{"formula": "Tl2O (dithallium oxide)", "sg": "No. 164", "case": "(01-12) face", "xc": "r²SCAN+rVV10", "specific surface energy [J/m²]": 0.32}
{"formula": "fluorite-type mercury difluoride", "xc": "r²SCAN", "bulk modulus B0 [GPa]": 105, "experimental value": "bulk modulus = 94.4 GPa (powder, high-pressure X-ray diffraction)"}
{"formula": "Ca2WAl", "sg": "No. 63", "xc": "r²SCAN", "volume [A^3/atom]": 29.4}
{"formula": "Sc8CrCo15", "sg": "No. 166", "case": "without spin polarization", "xc": "r²SCAN", "bulk modulus B0 [GPa]": 175}
{"formula": "TaWMn3Si", "sg": "P63mc", "xc": "r²SCAN", "volume [A^3/atom]": 13.1}
{"formula": "ScBe4C2N", "sg": "No. 166", "xc": "r²SCAN", "total magnetic moment per atom [Bohr magnetons per atom]": 0.00}
{"formula": "Ca2Fe3RuSi4", "sg": "No. 1", "xc": "r²SCAN", "elastic shear modulus [GPa]": 65, "tensile modulus [GPa]": 162}
{"formula": "MgSiAs2 (magnesium silicon arsenide)", "sg": "No. 156", "xc": "r²SCAN+rVV10", "total magnetic moment per atom [Bohr magnetons per atom]": 0.00}
{"formula": "Ti6Cr6SnGe5", "sg": "P-6", "xc": "r²SCAN", "bulk modulus B0 [GPa]": 114}
{"formula": "LuSbO4", "sg": "No. 58", "case": "without spin polarization", "xc": "r²SCAN", "ρ_calc [g/cc]": 7.42, "E_coh [eV atom⁻¹]": 5.57}
{"formula": "MnFeF5", "sg": "No. 62", "case": "(1 0 1) face", "xc": "r²SCAN+U", "remark": "perhaps lowered by a distortion", "specific surface energy [J/m²]": 0.40}
{"formula": "Y6Fe2Ga", "sg": "No. 71", "xc": "r²SCAN", "elastic shear modulus [GPa]": 29, "tensile modulus [GPa]": 75}
{"formula": "La2MgZrSe6", "sg": "No. 58", "case": "without spin polarization", "xc": "r²SCAN", "enthalpy of formation [eV atom⁻¹]": -1.89}
{"formula": "MgB50C2", "sg": "No. 16", "xc": "r²SCAN", "enthalpy of formation [eV atom⁻¹]": -0.05}
{"formula": "Y3Ge", "sg": "No. 62", "xc": "r²SCAN", "remark": "the magnetic order is undecided", "maximum local moment m_max [Bohr magnetons]": 0.16, "saturation magnetic polarisation Js [T]": 0.11, "absolute DOS spin polarization at EF [%]": 22, "E(lowest non-FM order) − E(FM) [meV per magnetic atom]": 0.5}
{"formula": "MgVO2", "sg": "Fd-3m", "case": "(100) surface", "xc": "r²SCAN", "specific surface energy [J/m²]": 1.26}
{"formula": "Ba2Sr2Mn2TaSbO11F", "sg": "No. 80", "case": "(1 0 1) face", "xc": "r²SCAN", "remark": "may be polar", "specific surface energy [J/m²]": 1.03}
{"formula": "YScO2(O2)", "sg": "P21/c", "xc": "r²SCAN", "enthalpy of formation [eV atom⁻¹]": -3.16}
{"formula": "Rb2SrMn4P4", "sg": "I4/mmm", "case": "transition: Néel", "xc": "HSE06 fit to orders", "MFA antiferromagnetic ordering temperature T_N by total-energy mapping with the HSE06 hybrid functional [K]": 1385, "Weiss temperature θ from exchange constants fitted to HSE06 spin-configuration energies [K]": -2514, "HSE06 spin-wave bandwidth from exchange constants fitted to magnetic orderings [meV]": 151, "magnon velocity from HSE06 energy mapping [km/s]": 43.0}
{"formula": "CuMgFeO3", "sg": "No. 156", "xc": "r²SCAN+U", "calculated Eg [eV]": 1.14}
{"formula": "Ca2HfH8", "sg": "No. 164", "case": "(01-11) face", "xc": "r²SCAN", "remark": "perhaps lowered by a distortion", "specific surface energy [J/m²]": 0.08}
{"formula": "N2S3Cl2 (chlorothiodithiazyl chloride)", "sg": "No. 4", "case": "without spin polarization", "xc": "r²SCAN+rVV10", "ρ_calc [g/cc]": 2.21, "E_coh [eV atom⁻¹]": 2.91}
{"formula": "quadruple perovskite CaCu3Fe4O12", "sg": "Im-3", "xc": "r²SCAN+U", "elastic shear modulus [GPa]": 96, "tensile modulus [GPa]": 248}
{"formula": "Cu2Fe2WS5", "sg": "P-1", "xc": "r²SCAN+rVV10", "maximum local moment m_max [Bohr magnetons]": 3.28, "saturation magnetic polarisation Js [T]": 0.01, "absolute DOS spin polarization at EF [%]": 47}